At the HSE06 level, hexagonal magnesium tantalum aluminum boride Mg2TaAlB8 (space group P6/mmm) (remark: without LO-TO splitting) shows a highest phonon wavenumber at q = 0 (without LO–TO splitting) of 962 cm⁻¹.

At the PBEsol level, tetragonal intermetallic Hf5Hg (space group P4/mmm) (remark: without LO-TO splitting) shows a highest phonon wavenumber at q = 0 (without LO–TO splitting) of 140 cm⁻¹.

At the PET-MAD-S 1.6 (machine-learned potential) level, tetragonal BaGaSiF (space group P4/nmm) (with the lattice vectors of BaAlSiF) (remark: without LO-TO splitting) shows a highest phonon wavenumber at q = 0 (without LO–TO splitting) of 315 cm⁻¹.

As measured, LaRhGe3 (I4mm) has a highest zone-centre phonon of 267.1 cm⁻¹ (body-centred tetragonal, non-centrosymmetric, single crystal, 10 K, Raman scattering). At the HSE06 level, tetragonal lanthanum rhodium germanide LaRhGe3 (space group I4mm) (remark: without LO-TO splitting) shows a highest phonon wavenumber at q = 0 (without LO–TO splitting) of 262 cm⁻¹.

According to PBEsol, LuZn3InO6 (space group R3m) (remark: without LO-TO splitting) has a highest phonon wavenumber at q = 0 (without LO–TO splitting) of 710 cm⁻¹.

At the PBEsol level, tetragonal europium cobalt germanide EuCoGe3 (space group I4mm) (remark: without LO-TO splitting) shows a highest phonon wavenumber at q = 0 (without LO–TO splitting) of 304 cm⁻¹.

In the lab, SrFeO3 (Pm-3m) shows a highest zone-centre phonon of 559 cm⁻¹ (cubic perovskite, 300 K, far-infrared ellipsometry). At the HSE06 level, cubic perovskite SrFeO3 (space group Pm-3m) (remark: without LO-TO splitting) shows a highest phonon wavenumber at q = 0 (without LO–TO splitting) of 534 cm⁻¹.

According to LDA, RuCuGa2 (space group Fm-3m) (remark: without LO-TO splitting) has a highest phonon wavenumber at q = 0 (without LO–TO splitting) of 197 cm⁻¹.

At the PBEsol level, orthorhombic scandium niobium selenide Sc4Nb3Se (space group Cmmm) (remark: without LO-TO splitting) shows a highest phonon wavenumber at q = 0 (without LO–TO splitting) of 300 cm⁻¹.

According to PET-OMat-S (machine-learned potential), In3AlAs2Bi2 (space group P3m1) (remark: without LO-TO splitting) has a highest phonon wavenumber at q = 0 (without LO–TO splitting) of 312 cm⁻¹.

According to r2SCAN, orthorhombic intermetallic Pd2Cd5Ag (space group Cmmm) (remark: without LO-TO splitting) has a highest phonon wavenumber at q = 0 (without LO–TO splitting) of 171 cm⁻¹.

At the HSEsol level, tetragonal lithium strontium silver oxide LiSr2AgO4 (space group P4/mmm) (ε_[001] = -3%, uniaxial) (remark: without LO-TO splitting) shows a highest phonon wavenumber at q = 0 (without LO–TO splitting) of 615 cm⁻¹.

According to PET-MAD-S 1.6 (machine-learned potential), rhombohedral silver indium bismuth iodide AgIn2BiI6 (space group R3) (remark: without LO-TO splitting) has a highest phonon wavenumber at q = 0 (without LO–TO splitting) of 116 cm⁻¹.

Measurements on CdGeAs2 (I-42d) find a highest zone-centre phonon of 274 cm⁻¹ (at room temperature, by Raman scattering, on a slice of an ingot). At the PBEsol level, chalcopyrite CdGeAs2 (ε_[110] = +3%, uniaxial) (remark: without LO-TO splitting) shows a highest phonon wavenumber at q = 0 (without LO–TO splitting) of 258 cm⁻¹.

At the rVV10 level, hexagonal BBr3 (space group P6_3/m) (at p = 1 GPa) (remark: without LO-TO splitting) shows a highest phonon wavenumber at q = 0 (without LO–TO splitting) of 753 cm⁻¹.

At the PBEsol level, tetragonal copper aluminum bromide CuAlBr4 (space group I-4) (remark: without LO-TO splitting) shows a highest phonon wavenumber at q = 0 (without LO–TO splitting) of 378 cm⁻¹.

At the PET-OMat-S (machine-learned potential) level, Zr4GeSn3 (space group P-43m) (remark: without LO-TO splitting) shows a highest phonon wavenumber at q = 0 (without LO–TO splitting) of 218 cm⁻¹.

According to PET-OMat-S (machine-learned potential), LaNiBi (space group F-43m) (+2.4% shear strain between [001] and [110]) (remark: without LO-TO splitting) has a highest phonon wavenumber at q = 0 (without LO–TO splitting) of 132 cm⁻¹.

At the r2SCAN level, trigonal calcium bismuth oxide CaBi2O6 (space group P-31m) (remark: without LO-TO splitting) shows a highest phonon wavenumber at q = 0 (without LO–TO splitting) of 578 cm⁻¹.

According to PBEsol, monoclinic sodium bismuth indium telluride Na2BiInTe4 (space group P2/m) (remark: without LO-TO splitting) has a highest phonon wavenumber at q = 0 (without LO–TO splitting) of 156 cm⁻¹.

According to PBEsol, Rb2Te5 (space group C2/m) (remark: without LO-TO splitting) has a highest phonon wavenumber at q = 0 (without LO–TO splitting) of 145 cm⁻¹.

At the r2SCAN level, orthorhombic cesium silver chloride CsAg2Cl3 (space group Immm) (with the lattice vectors of RbAg2Cl3) (remark: without LO-TO splitting) shows a highest phonon wavenumber at q = 0 (without LO–TO splitting) of 232 cm⁻¹.

At the r2SCAN level, cubic titanium ruthenium iron germanide TiRuFeGe (space group F-43m) (ε_[001] = +1.5%, uniaxial) (remark: without LO-TO splitting) shows a highest phonon wavenumber at q = 0 (without LO–TO splitting) of 274 cm⁻¹.

According to PBEsol, ZnCd5S2Te4 (space group P3m1) (remark: without LO-TO splitting) has a highest phonon wavenumber at q = 0 (without LO–TO splitting) of 302 cm⁻¹.